Crystal & Space group & System & experiment & Method & Remark & Result \\
\hline
Lu$_2$O$_2$(SO$_4$) & C2/c, No. 15 & - & - & r2SCAN & - & C$_V$ per unit volume at 298 K (r²SCAN, harmonic) 2.57 MJ/(m³·K) \\
BaLaScZrO$_6$ & Pmc2$_1$, No. 26 & - & - & HSE06 & - & calculated direct gap E$_g$^dir 5.13 eV; calculated band-gap energy (incl. SOC) 5.11 eV \\
MgGa$_2$HfN$_4$ & R$\bar{3}$m, No. 166 & - & - & HSE06 & - & calculated direct gap E$_g$^dir 2.20 eV \\
Mo$_2$MnB$_2$ & P4/mbm, No. 127 & - & - & r2SCAN & - & root mean square Fermi velocity 3.62 10⁵ m/s; plasma frequency for light polarized along a 3.30 eV; b-axis plasma energy ħω_p 3.30 eV; ħω_p,c 3.09 eV \\
LiSrGaAl2N4 & P42/m & - & - & r2SCAN+rVV10 & - & bulk modulus K 140 GPa \\
ScHO & P2$_1$/c, No. 14 & - & - & HSE06 & - & calculated band-gap energy 4.8 eV \\
FeCo3Be4 & Im-3m & - & - & r2SCAN & - & volume 9 Å3/atom \\
La3AlTiTe7 & P63 & - & - & HSE06 & - & calculated direct gap E$_g$^dir 1.32 eV; calculated band-gap energy (incl. SOC) 1.29 eV \\
HoTe & P6$_3$/mmc, No. 194 & - & HoTe (Fm-3m): volume = 27.98 Å³/atom (diffraction) & a learned potential, on a structure that the potential relaxed and DFT didn't & - & volume of the MLFF-optimized structure without DFT optimization 28.34 Å3/atom; E$_f$ (MLIP energy and geometry, not DFT-relaxed) -1.462 eV per atom; MLP-predicted formation energy with respect to competing phases for a structure relaxed by the MLP only, without DFT 63 meV per atom \\
Ca$_2$Cu$_9$Au (0001) surface & P$\bar{6}$m2, No. 187 & - & - & r2SCAN & - & surface energy 1.3 J/m2 \\
La2(SO4)(SeO3)2 & C2/c & temperature: 300 & - & Boltzmann equation in the hybrid HSE06 & - & average lattice thermal conductivity at 300 K from the Boltzmann transport equation (HSE06) 0.79 W/(m K); smallest eigenvalue of κ$_{lat}$ (HSE06, phonon BTE, T = 300 K) 0.60 W/(m K); max-to-min anisotropy ratio of the phonon thermal conductivity at 300 K from HSE06 BTE calculations 1.57; HSE06 average phonon linewidth-to-frequency ratio at 300 K 7.8 %; off-diagonal share of the phonon thermal conductivity at 300 K calculated with HSE06 49 % \\
NaPdAl$_4$As$_2$ & R$\bar{3}$m, No. 166 & - & - & PBEsol & - & density 4.06 g/cc; energy above the lowest-energy combination of other phases -7 meV per atom; density of states at the Fermi level 0.11 per eV per atom \\
rutile-type CrO$_2$ (001) surface & - & - & - & r2SCAN & - & surface energy 1.3 J/m2 \\
CaV$_2$O$_6$ & C2/m, No. 12 & - & - & DD-r2SCANH & - & DD-r²SCANH E$_g$(min. direct) − E$_g$(fundamental) 0.09 eV \\
AgZn2GaO4 & I-42m & - & - & HSE06 & - & calculated direct gap E$_g$^dir 1.91 eV \\
MnCoSn & Cmcm & (001) surface & - & r2SCAN & - & surface energy 1.3 J/m2 \\
CsSnSb & P6$_3$mc, No. 186 & - & - & r2SCAN+rVV10 & - & net magnetization 0.0 μ_B/atom \\
Ag$_5$Pb$_2$O$_6$ & P$\bar{3}$1m, No. 162 & - & - & r2SCAN & - & net magnetization 0.0 μ_B/atom \\
BaRe$_2$O$_8$ & Fddd, No. 70 & - & - & r2SCAN, of the electrons alone, at long wavelengths & - & birefringence δ 0.057; refractive index 1.735 \\
VO$_2$F & Pmm2, No. 25 & - & - & r2SCAN+U & - & density 2.93 g/cc; energy above the lowest-energy combination of other phases 61 meV per atom \\
RuO(OH) & Pmn2$_1$, No. 31 & - & - & r2SCAN & - & density 6.65 g/cc; energy above the lowest-energy combination of other phases 68 meV per atom; cohesive energy of the solid 4.57 eV per atom; density of states at the Fermi level 0.27 per eV per atom \\
Ba$_2$PbGe$_2$ & P4/mbm, No. 127 & - & - & r2SCAN & - & volume 33 Å3/atom \\
trigonal YOF & - & - & - & r2SCAN & - & net magnetization 0.0 μ_B/atom \\
Al$_4$GeAs$_2$Se (110) surface & I$\bar{4}$, No. 82 & - & - & r2SCAN & may be polar & surface energy 0.9 J/m2 \\
TmTa$_5$B$_{12}$ & P6/mmm, No. 191 & - & - & r2SCAN & - & density 11.78 g/cc; energy above the lowest-energy combination of other phases 41 meV per atom; density of states at the Fermi level 0.23 per eV per atom \\
AgInAlOF$_5$ & Imma, No. 74 & - & - & r2SCAN+rVV10 & - & ΔE$_f$ -2.7 eV per atom \\
AgInSe2 & I-42d & temperature: 300 & thermal conductivity = 3 W/(m K) (chalcopyrite, 300 K) & Boltzmann equation in PET-MAD, on a structure that the potential relaxed and DFT didn't & - & mean phonon thermal conductivity κ$_{ph}$ at 300 K from the Peierls-Boltzmann equation with a learned interatomic potential 0.67 W/(m K); phonon thermal conductivity in the direction of highest conductivity at 300 K from Boltzmann transport calculations with an ML potential 0.68 W/(m K); Boltzmann-transport lattice thermal conductivity κ$_l$ along the poorest-conducting direction at 300 K from a machine-learned force field 0.66 W/(m K); MLIP-based Boltzmann-transport lattice thermal conductivity anisotropy (highest/lowest direction) at 300 K 1.04; isotopically pure mean κ$_L$ at 300 K (MLIP, BTE) 0.67 W/(m K); mode-averaged relative phonon linewidth ⟨Γ/ω⟩ (MLFF + BTE, 300 K) 7.16 % \\
Pr2O2Te & I4/mmm & temperature: 300 & - & Boltzmann equation in PET-OMat, on a structure that the potential relaxed and DFT didn't & - & relative coherence contribution to the lattice thermal conductivity at 300 K (BTE, machine-learned potential) 1.00 %; Γ$_{4ph}$/Γ$_{total}$ of heat-carrying modes (300 K, BTE, ML potential) 12.0 %; mean free path above which phonons carry half of the heat at 300 K (Boltzmann transport, machine-learned potential) 25.5 nm; κ$_{lat}$ (a axis, 300 K, MLIP-BTE) 11.33 W/(m K); MLIP-BTE κ$_l$ ∥ b at 300 K 11.33 W/(m K); lattice thermal conductivity along [001] at 300 K obtained by solving the BTE with MLIP force constants 3.26 W/(m K) \\
SiP & P4$_2$/m, No. 84 & temperature: 300, carriers: holes, doping: 19 & - & r2SCAN & - & hole POP scattering rate at 300 K (undoped crystal) 9.7 per ps; high-frequency dielectric constant ε$_∞$ used in the AMSET calculation 7.4; static dielectric constant ε$_s$ (AMSET input) 8.3; effective POP energy 48 meV; longitudinal elastic constant c$_l$ (input to AMSET) 70 GPa \\
Rb$_3$Bi$_2$SbF$_{12}$ & Pna2$_1$, No. 33 & - & - & r2SCAN & - & optical permittivity ε$_{opt}$ 2.60; lowest optical phonon frequency at Γ 27 cm⁻¹; max. Gamma-point phonon frequency (incl. LO/TO splitting) 535 cm⁻¹ \\
As$_3$Se$_2$ & R$\bar{3}$m, No. 166 & - & - & r2SCAN with the coupling to phonons & relaxed again to a c axis 11% longer than its try's & Sommerfeld constant from r2SCAN with any spin-orbit coupling correction included 6.73 mJ/(mol K²) \\
Li$_7$MgCu$_4$Ge$_4$ (211) surface & P$\bar{4}$3m, No. 215 & - & - & r2SCAN+rVV10 & - & surface energy 1.2 J/m2 \\